PET-OMat-S (machine-learned potential) gives As1 Na2 P1 Re2 [P4mm] (ε_biax = -1.5% in the (001) plane) a cell volume per atom of 19 Å^3/atom.
PET-OMat-S (machine-learned potential) predicts that Al1 Bi2 Fe1 O6 [P4/mmm] (at p = 6 GPa) has a cell volume per atom of 11 Å^3/atom.
PBEsol predicts that Hf1 O8 Zr3 [Amm2] (ε_biax = -0.75% in the (001) plane) has a cell volume per atom of 11 Å^3/atom.
SevenNet-l3i5+D3(BJ) (machine-learned potential) predicts that O6 Ti2 Zr1 [Immm] has a cell volume per atom of 10 Å^3/atom.
PBEsol predicts that Cr1 Li4 Mo1 O8 [Amm2] (uniaxial strain ε = -1.6% along [010]) has a cell volume per atom of 11 Å^3/atom.
r2SCAN predicts that As1 Li1 Se2 [R-3m] has a cell volume per atom of 21 Å^3/atom. As measured, As1 Li1 Se2 (Cc) has a volume of 21.74 Å³/atom (100 K, diffraction).
PBEsol gives Cu5 Lu1 [F-43m] (ε_biax = +2% in the (001) plane) a cell volume per atom of 14 Å^3/atom.
MACE-MPA-0 (machine-learned potential) gives Al1 Ga1 O3 [R3m] a cell volume per atom of 11 Å^3/atom.
PBE predicts that O4 Si1 Sn1 [C222_1] has a cell volume per atom of 17 Å^3/atom.
SevenNet-0+D3(BJ) (machine-learned potential) gives Ba2 O6 Ti1 Zr1 [Fm-3m] (uniaxial strain ε = -1.2% along [001]) a cell volume per atom of 14 Å^3/atom.
PBEsol predicts that Ga4 Se7 Sn1 [Pc] (uniaxial strain ε = -1% along [001]) has a cell volume per atom of 26 Å^3/atom. Experimentally, unstrained Ga4 Se7 Sn1 (Pc) has a volume of 26.25 Å³/atom (293 K, diffraction).
PET-OMat-S (machine-learned potential) predicts that In5PAs2Sb2 [Cm] (-2.4% biaxial strain in the (010) plane) has a cell volume per atom of 31 Å^3/atom.
PBE gives cubic SrTiO3 a cell volume per atom of 12 Å^3/atom. As measured, it has a volume of 11.85 Å³/atom (diffraction).
PBE+D3(BJ) gives Ga5Te3S2 [I4/mmm] a cell volume per atom of 22 Å^3/atom.
PBEsol predicts that N5 Nb4 V1 [I4/mmm] (ε_biax = +3% in the (100) plane) has a cell volume per atom of 11 Å^3/atom.
PBE gives Ag1 Mo3 [Pm-3m] a cell volume per atom of 16 Å^3/atom.
PBE gives B2 Co1 Pt1 [Pmn2_1] a cell volume per atom of 10 Å^3/atom.
CHGNet 0.3.0 (machine-learned potential) predicts that inverse Heusler Mn2CoGe [F-43m] (uniaxial strain ε = +0.5% along [001]) has a cell volume per atom of 12 Å^3/atom.
SevenNet-0 (machine-learned potential) gives Cu1 O1 [P4_2/mmc] (ε_biax = +3% in the (100) plane) a cell volume per atom of 11 Å^3/atom. Experiment gives unstrained Cu1 O1 (C2/c) a volume of 9.85 Å³/atom (diffraction).
MACE-MPA-0 (machine-learned potential) gives O5 Sr3 Ti1 [I4/mcm] a cell volume per atom of 16 Å^3/atom.
r2SCAN gives C1 Cr1 N1 Nb1 [P3m1] a cell volume per atom of 10 Å^3/atom.
rigid-ion Morse (force field) predicts that Mg1 O3 Zn2 [C2] (C2 site ordering, fraction of unlike pairs = 50%) has a cell volume per atom of 12 Å^3/atom.
PBE predicts that Ca1 Cu2 O4 Sr1 [I4/mmm] has a cell volume per atom of 13 Å^3/atom.
rigid-ion Morse (force field) predicts that Ba1 O6 Sr1 Zr2 [P4/mmm] (at p = 4.5 GPa) has a cell volume per atom of 14 Å^3/atom.